Computed values

## orthorhombic calcium manganese oxide (CaMnO3) (Pnma), ferromagnetic order
PBE0 results
magnetization M: 0.60 μ_B/atom

## HfZrVO6 (P3m1)
r²SCAN results
magnetization M: 0.11 μ_B/atom

## cubic Mn-Co-Ga compound MnCoGa2 (Fm-3m)
LDA results
magnetization M: 0.33 μ_B/atom
lab value: saturation moment per atom 0.335 μB (5 K, magnetometry)

## monoclinic manganese zinc telluride (MnZnTe2) (Cm), (010) plane strained biaxially by -0.75%
LDA results
magnetization M: 0.00 μ_B/atom

## monoclinic Mn-Fe-Co-Ni compound MnFe2CoNi8 (C2/m), +2% [100] uniaxial strain, lateral dimensions fixed
GGA-PBE results
magnetization M: 1.28 μ_B/atom

## orthorhombic Fe-Co-Ni compound Fe4Co3Ni (Pmm2), (010) plane strained biaxially by -2%
GGA-PBE results
magnetization M: 1.57 μ_B/atom

## MnO (P42/mmc)
LDA results
remark: not the ground state
magnetization M: 1.40 μ_B/atom

## trigonal copper iron selenide (CuFeSe2) (P3m1), ε_biax = +1.5% in the (0001) plane, all other strains zero
GGA-PBE results
magnetization M: 0.96 μ_B/atom

## orthorhombic Co-Pd compound Co4Pd (Cmcm), +3% [100] uniaxial strain, lateral dimensions fixed
GGA-PBE results
magnetization M: 1.48 μ_B/atom

## orthorhombic iron gallium oxide (Fe2GaO4) (Imma), (001) plane strained biaxially by -2.4%
GGA-PBE results
magnetization M: 0.07 μ_B/atom
lab value: unstrained Fe2GaO4 (spinel, Fd-3m): saturation moment per atom 0.679 μB (quenched)

## monoclinic Cu5CoSbO6 (Cc)
PBE+U results
magnetization M: 0.23 μ_B/atom

## tetragonal Sr2MnO3Cl (P4/nmm), ↑↓↑↓ spin stacking of (100) planes
rSCAN results
magnetization M: 0.00 μ_B/atom

## orthorhombic calcium vanadium oxide (Ca4V2O7) (Cmce)
PBE+U results
magnetization M: 0.00 μ_B/atom

## FeC2N2S2 (P-1), -1.6% biaxial strain in the (001) plane
rVV10 results
magnetization M: 0.00 μ_B/atom

## Hg4CrGaO7 (P63/mmc)
r²SCAN results
magnetization M: 0.23 μ_B/atom

## monoclinic ScVAs3I3 (Pm), (001) plane strained biaxially by -2.4%
LDA results
magnetization M: 0.28 μ_B/atom

## WVO4 (P21/c), spins ferromagnetic
GGA-PBE results
magnetization M: 0.39 μ_B/atom

## FePd3PtNi3 (P-4m2)
r²SCAN results
magnetization M: 0.81 μ_B/atom

## VNbSe4 (P-6m2), +0.8% biaxial strain in the (0001) plane
vdW-DF-cx results
magnetization M: 0.14 μ_B/atom

## cubic mercury cobalt manganese oxide (HgCo3Mn4O12) (Im-3)
r²SCAN results
magnetization M: 1.05 μ_B/atom

## hexagonal cesium titanium chloride (CsTiCl3) (P63/mmc)
vdW-DF-cx results
remark: doubtful: the k-mesh, or the interpolation on it, may be too coarse
magnetization M: 0.23 μ_B/atom

## rock-salt VO (Fm-3m), -3% biaxial strain in the (110) plane
LDA results
magnetization M: 0.00 μ_B/atom

## orthorhombic manganese sulfide (MnS2) (Pnnm)
GGA-PBE results
magnetization M: 0.00 μ_B/atom

## hexagonal Gd3Ru6B2Sn2 (P-62m)
PBE+U results
magnetization M: 1.60 μ_B/atom

## orthorhombic Mn-Fe-Pt compound MnFePt2 (Pmmm)
r²SCAN results
remark: not the ground state
magnetization M: 2.02 μ_B/atom

## monoclinic manganese selenide (Mn5Se8) (C2/m)
GGA-PBEsol results
magnetization M: 0.18 μ_B/atom

## trigonal Co-Cu-In compound CoCuIn (P3m1)
RPBE results
magnetization M: 0.39 μ_B/atom

## cubic perovskite SrCoO3, (001) plane strained biaxially by -3%
GGA-PBE results
magnetization M: 0.51 μ_B/atom
lab value: unstrained SrCoO3 (cubic perovskite, Pm-3m): saturation moment per atom 0.5 μB

## rhombohedral CrCl3 (R-3), [11-20] axis strained uniaxially by -1.5%
rVV10 results
magnetization M: 0.75 μ_B/atom
lab value: unstrained CrCl3 (rhombohedral low-temperature phase, R-3): saturation moment per atom 0.75 μB (in a saturating field, 2 K, magnetization)

## VPtSSe3 (P3m1)
PBE+D3(BJ) results
magnetization M: 0.19 μ_B/atom

## cubic chromium gallium oxide (CrGa2O4) (Fd-3m)
GGA-PBEsol results
remark: not the ground state
magnetization M: 0.00 μ_B/atom

## orthorhombic Gd-Ni-Sn compound GdNi3Sn6 (Pmmn)
PBE+U results
magnetization M: 0.73 μ_B/atom